Calculated properties

1. MnVP2 (P-3m1, No. 164): r2SCAN meta-GGA formation energy per atom -0.73 eV per atom
2. AlN: r²SCAN+rVV10 magnetic moment 0.00 Bohr magnetons per atom
3. SnInSb (P3m1, No. 156), F_i: r²SCAN+rVV10 interstitial fluorine binding energy 2.81 eV, relaxation volume Ω_rel of an interstitial fluorine atom 17.0 Å³, change in total magnetization of the cell upon insertion of one F atom 0.00 Bohr magnetons
4. SnNi2Pu2 (P4/mbm, No. 127): r²SCAN+rVV10 atomic volume 19.5 Å³ per atom
5. Zn2SnGeN4 (Pmn21): r2SCAN meta-GGA bulk modulus 169 GPa
6. Ni9Mg2La (R-3m, No. 166): r2SCAN meta-GGA highest magnetic moment on any atom 0.45 Bohr magnetons, magnetization 0.23 T, absolute DOS spin polarization at E_F 50 %, E(lowest non-FM order) − E(FM) 12 meV per magnetic atom
7. Al2Zn3Se6 (R3, No. 146): r²SCAN+rVV10 (remark: with most of the surface rearranged) flatness of the Wulff construction 1, surface area fraction of the dominant form on the equilibrium crystal shape 30 %
8. Cu8Sn (I4/mmm), (301) surface: r2SCAN meta-GGA (remark: on (301), next to Cu) CH4 dissociation barrier starting from the gas-phase molecule at the r2SCAN level 1.377 eV, kinetic barrier to dissociation of surface-bound CH4 with the r2SCAN meta-GGA 1.44 eV, CH4 dissociation TS energy (r2SCAN) 1.38 eV, final-state energy for CH4 dissociation onto adjacent sites (r2SCAN) 0.49 eV
9. CsReP2O8 (P-3, No. 147): r2SCAN meta-GGA atomic volume 15.8 Å³ per atom
10. UThC2 (R-3m, No. 166), (10-17) facet: r2SCAN meta-GGA WF 2.55 eV
11. URb2O4 (I4/mmm, No. 139), (001) facet: r²SCAN+rVV10 surface energy σ 0.26 J/m²
12. RhAgS2 (P2_1/m, No. 11): r²SCAN+D4 bulk modulus 102 GPa
13. Pt3Si (Pnma): DFT (PBEsol) magnetic moment 0.00 Bohr magnetons per atom
14. DyTiGe (P4/nmm): r2SCAN meta-GGA formation energy per atom -0.81 eV per atom
15. Na2KBN2 (I4/mmm, No. 139): DD-r²SCANH theoretical energy gap 4.63 eV
16. orthopyroxene InLiGe2O6: r2SCAN meta-GGA atomic volume 12.1 Å³ per atom
17. Sn3CdBa (I4mm, No. 107), (112) facet: r2SCAN meta-GGA r2SCAN molecular adsorption energy of H2O -0.65 eV
18. Mn3Ca2O8 (R-3m, No. 166): r2SCAN meta-GGA (remark: the magnetic order is undecided) highest magnetic moment on any atom 2.55 Bohr magnetons, magnetization 0.70 T, E(lowest non-FM order) − E(FM) 0.0 meV per magnetic atom [experiment: Mn3Ca2O8 (C2/m): ordered moment = 2 μB (for Mn, 4 K, neutron powder diffraction)]
19. ordered ZnSe0.25S0.75 (R3m, No. 160), F_i: the study of a defect (r²SCAN, against HSE06's band edges) E_form (mid-gap Fermi level, growth conditions favoring the defect) 0.79 eV, formation energy of the interstitial with the Fermi level at midgap, referenced to the pure element -2.25 eV
20. Tb5GeTe5 (C2/m, No. 12), (010) facet: RPBE RPBE adsorption energy of OH -1.13 eV, RPBE adsorption energy of OOH 2.31 eV, E_ads(OH) − E_ads(OOH) (RPBE) -3.442 eV
21. Y2Ni2Ag (Cmmm): r2SCAN meta-GGA atomic volume 19.5 Å³ per atom
22. Mn4Dy3CaSi4 (P4mm, No. 99): r2SCAN meta-GGA atomic volume 19.4 Å³ per atom
23. InNi6Te2 (I-4m2, No. 119): r2SCAN meta-GGA atomic volume 15.9 Å³ per atom
24. NbHfC (Pmn2_1, No. 31), Be_i: r2SCAN meta-GGA interstitial beryllium binding energy -1.00 eV, relaxation volume Ω_rel of an interstitial beryllium atom 4.5 Å³, change in total magnetization of the cell upon insertion of one Be atom 0.00 Bohr magnetons
25. Cu2GeTe3 (Imm2, No. 44): r²SCAN+rVV10 ρ 6.11 g/cm^3, formation energy ΔE_cp relative to the most competing phases 15 meV/atom, cohesive energy (E_coh) 3.40 eV per atom, total density of states (TDOS) at E_F 0.15 per eV per atom [experiment: Cu2GeTe3 (phase not stated): density = 5.92 g/cm³]
26. K3Ta(O2)4 (I-42m): G0W0 with the Bethe-Salpeter equation (from r²SCAN) G0W0-BSE energy of the first direct exciton 4.46 eV, theoretical exciton binding energy included in the optical gap 2.65 eV
27. ZnSr4O5 (I4, No. 79): G0W0 with the Bethe-Salpeter equation (from r²SCAN) theoretical optical gap E_opt from G_0W_0 plus the Bethe-Salpeter equation 4.26 eV, G0W0-BSE energy of the first direct exciton 4.31 eV, theoretical exciton binding energy included in the optical gap 0.39 eV
28. Ta8FeZn7O28 (P1, No. 1): HSE06 hybrid DFT theoretical energy gap 2.69 eV
29. Sm3TmO6 (Ia-3): r²SCAN+rVV10 shear modulus of elasticity 60 GPa, elastic modulus 159 GPa
30. Tl2Ba2CaCu2O8 (I4/mmm): a learned potential, on slabs that it relaxed and DFT didn't average surface energy of the equilibrium crystal shape from slabs relaxed with a machine-learned potential rather than DFT 0.963 J/m², relative area of the predominant {hkl} family on the equilibrium crystal shape (ECS), from MLIP-optimized slabs without DFT reoptimization 46 %, flatness of the equilibrium crystal shape from slabs relaxed with a machine-learning potential rather than DFT 1, elongation of the equilibrium crystal shape from slabs relaxed with a machine-learned potential rather than DFT 1.06, sphericity of the equilibrium crystal shape from slabs relaxed with a machine-learning potential rather than DFT 0.95
31. MgAu5Ga (P4/mmm), (111) surface: r2SCAN meta-GGA surface energy σ 0.85 J/m²
32. WMnCu6Se8 (P-4m2, No. 115): r²SCAN+rVV10 shear modulus of elasticity 22 GPa, elastic modulus 56 GPa